Simulation summary

compound; symmetry; system; experiment; theory; calculated band gap [eV]
α-cristobalite silicon(IV) oxide(100); P43212; thickness t = 10.2 Å; bulk SiO2 (amorphous): band gap = 8.8 eV (photoconductivity threshold taken as the gap); HSE06@PBE; 4.09
WCTe; Cmc21; sheet, 1 layer; -; DFT-PBEsol; 0.00
TiCl4; C2/c; -; -; PBE+D3(BJ); 2.34
Zr3S4Se2; C2/m; -; -; PBE+D3(BJ); 0.45
Sn3SiGeC3; R3m; -; -; DFT-HSE06; 0.22
PbBrI; P3m1; -; -; HSE06@PBE; 3.10
PdSi (palladium monosilicide); P4/nmm; (001) facet, thickness t = 15.1 Å; bulk PdSi (B31, Pnma): band gap = 0 eV (a metal, no gap); DFT (LDA); 0.00
AgGaSSe(010); Cc; thickness t = 4.1 Å; AgGaSSe (alloy, I-42d): band gap = 2.33 eV (nanostructure, UV-vis absorption edge extrapolation); DFT-PBEsol; 2.34
Zr4PtPd3Si3Ge; Pm; -; -; DFT-PBE; 0.00
Cu3Au-type MnNi3(111); -; thickness t = 6.1 Å; bulk MnNi3 (ordered fcc, Pm-3m): band gap = 0 eV (metallic, no gap); DFT-PBEsol; 0.00
Li4GeO4 (lithium orthogermanate); Cmcm; -; -; DFT-HSE06; 6.13
Sb2SeTe2; R3m; -; Sb2SeTe2 (R-3m): band gap = 0.34 eV (296 K, optical transmission); HSE06@PBE; 0.23
Cu (copper); -; (001) facet, thickness t = 7.3 Å; bulk Cu (Fm-3m): band gap = 0 eV (a metal, no gap); DFT-PBE; 0.00
TiVO4; Cmmm; (010) surface, 13.2 Å film; -; DFT-PBE; 0.00
MgCdZn3S5; R3m; -; -; DFT-PBE; 1.82
β-trisilicon tetranitride(0001); P63/m; thickness t = 5.9 Å; bulk Si3N4 (amorphous): band gap = 5.0 eV (stoichiometric); HSE06@PBE; 3.64
alpha-calcium digermanide; -; -; -; PBE+D3(BJ); 0.00
GaAs (gallium monoarsenide); -; (110) facet, thickness t = 6.1 Å; bulk GaAs (cubic, F-43m): band gap = 1.42 eV (direct); DFT-r2SCAN; 0.52
Al3P2As(100); Imm2; thickness t = 7.8 Å; -; DFT (LDA); 1.21
ordered AlP0.5Sb0.5; Cm; -; -; PBE0; 2.26
PdTa2N3Br3; Cm; sheet, thickness 1 layer; -; PBE0@PBE; 2.50
GaN (gallium mononitride); -; (10-10) facet, thickness t = 5.6 Å; bulk GaN (2H, P63mc): band gap = 3.39 eV (direct); HSE06@PBE; 2.94
In4Al4AsN7; P3m1; -; -; DFT-PBEsol; 0.00
GaAlB2N4; P3m1; (11-20) surface, 5.8 Å film; -; PBE0@PBE; 3.98